{"formula": "K₂Se₃", "sg": "Cmc2₁", "xc": "DFT-PBE", "volume [Å³ per atom]": 32, "measured": "volume = 30.89 Å³/atom (diffraction)"}
{"formula": "Hf₂TiCN₂", "sg": "I4mm", "xc": "DFT-PBEsol", "volume [Å³ per atom]": 11}
{"formula": "NbWSSe3", "sg": "P3m1", "case": "-1% biaxial strain in the (0001) plane", "xc": "r2SCAN+D3(BJ)", "volume [Å³ per atom]": 20}
{"formula": "Ga2AsBi", "sg": "P-4m2", "case": "at 2 GPa", "xc": "DFT (LDA)", "volume [Å³ per atom]": 21}
{"formula": "ordered Ga₀.₂₅Al₀.₇₅N", "sg": "P4̄3m", "case": "biaxially strained by -2% in the (001) plane", "xc": "MACE-MPA-0 (machine-learned potential)", "volume [Å³ per atom]": 11}
{"formula": "CoAg₂Al", "sg": "P3m1", "case": "[112̄0] axis strained uniaxially by -0.75%", "xc": "DFT-PBEsol", "volume [Å³ per atom]": 15}
{"formula": "simple cubic Bi", "sg": "Pm-3m", "xc": "SevenNet-0 (machine-learned potential)", "volume [Å³ per atom]": 35, "measured": "Bi (R-3m): volume = 35.07 Å³/atom (78 K, diffraction)"}
{"formula": "HfTaB₂", "sg": "P4/mmm", "xc": "DFT (r2SCAN)", "volume [Å³ per atom]": 13}
{"formula": "Sr₂TiHfO₆", "sg": "P4/mmm", "xc": "SevenNet-l3i5 (machine-learned potential)", "volume [Å³ per atom]": 13}
{"formula": "Si₂CGe", "sg": "P3m1", "xc": "DFT-PBEsol", "volume [Å³ per atom]": 15}
{"formula": "NbSnS4", "sg": "P-6m2", "xc": "rVV10", "volume [Å³ per atom]": 21}
{"formula": "Zn₂HfSnO₆", "sg": "R3", "case": "biaxially strained by -1.6% in the (101̄0) plane", "xc": "DFT-PBE", "volume [Å³ per atom]": 12}